We ran DFT-LDA on BaMg2PAs (P3m1) and found that its calculated band gap is 0.94 eV. We ran mTASK on Ag2HgSiS2Se2 (Fmm2) and found that its calculated band gap is 1.06 eV. We ran optPBE-vdW on Ga2Au2MgSr (No. 164) and found that its calculated band gap is 0.00 eV. We ran GGA-PBEsol on orthorhombic InYO3 (+1.5% biaxial strain in the (001) plane) and found that its calculated band gap is 2.67 eV. Experimentally, unstrained InYO3 (P63cm) has a band gap of 3.8 eV (powder, diffuse reflectance edge). We ran GGA-PBEsol on AlGa4Sb2As3 (No. 160) and found that its calculated band gap is 0.00 eV. We ran vdW-DF3-opt2 on W2TaTi (No. 216) and found that its calculated band gap is 0.00 eV. We ran HSE on Ni4PtPdFe2B4 (No. 38) and found that its calculated band gap is 0.00 eV. When Ba3Sr3O2S4 (Cm) is calculated with GW (G₀W₀@r2SCAN), the calculated band gap is 3.79 eV. We ran r²SCAN on rock-salt CrN (Fm-3m) and found that its calculated band gap is 0.00 eV. When HgAgCsSe2 (No. 119) is calculated with r²SCAN, the calculated band gap is 0.56 eV. When Cd5S3Se2 (No. 160) is calculated with GW (G₀W₀@PBEsol), the calculated band gap is 1.34 eV. We ran GGA-PBEsol on AlLiRb2F6 (No. 164) and found that its calculated band gap is 7.03 eV.